DFT results

MnAu4 (I4/m)
functional: SCAN
volume: 17 Å³/atom

CoPdSi2 (P21), -1.5% uniaxial strain along [010]
functional: PBEsol
volume: 12 Å³/atom

AuNiSe2 (Amm2), at 6 GPa
functional: PBEsol
volume: 19 Å³/atom

L10 platinum manganese, +3% biaxial strain in the (001) plane
functional: PBE
remark: doubtful: the run may have ended in a false, metastable or unconverged electronic or spin state
volume: 15 Å³/atom
expt.: unstrained MnPt (P4/mmm): volume 14.66 Å³/atom (diffraction)

ordered KCl0.5Br0.5 (P4/mmm), at 4.5 GPa
functional: PET-MAD-S 1.6+D3(BJ) (machine-learned potential)
volume: 28 Å³/atom

Ta5NbN6 (P-6)
functional: LAK
volume: 12 Å³/atom

PdTe2 (P-3m1), +2.4% biaxial strain in the (0001) plane
functional: PBE
volume: 27 Å³/atom
expt.: unstrained PdTe2 (P-3m1): volume 23.90 Å³/atom (113 K, diffraction)

CsKHfF6 (P3m1)
functional: PBEsol
volume: 18 Å³/atom

Li3Cu4NbO8 (C2/m), -2.4% uniaxial strain along [001]
functional: PBEsol
volume: 9 Å³/atom

K2PdCl4 (potassium tetrachloropalladate(II)) (P4/mmm), +2.4% biaxial strain in the (100) plane
functional: PET-OMAD-S (machine-learned potential)
volume: 30 Å³/atom
expt.: unstrained K2PdCl4 (P4/mmm): volume 28.77 Å³/atom (diffraction)

ZrHf2S6 (P-3m1)
functional: rev-vdW-DF2
volume: 22 Å³/atom

WTiO4 (P2/c)
functional: MACE-MPA-0 (machine-learned potential)
remark: doubtful: it relaxed to a cell whose proportions differ from the given one's by over 8%
volume: 11 Å³/atom

Zr3Al3C5 (P6_3/mmc), at 1.5 GPa
functional: PET-OMat-S (machine-learned potential)
volume: 12 Å³/atom

ZrTi2O (Cmmm)
functional: PET-OMAD-S (machine-learned potential)
volume: 15 Å³/atom
expt.: volume 15.04 Å³/atom (diffraction)

NiSb3 (Im-3)
functional: SevenNet-0 (machine-learned potential)
volume: 25 Å³/atom

ordered Si0.5Ge0.5 (R3m), -3% biaxial strain in the (11-20) plane
functional: MACE-MPA-0 (machine-learned potential)
volume: 21 Å³/atom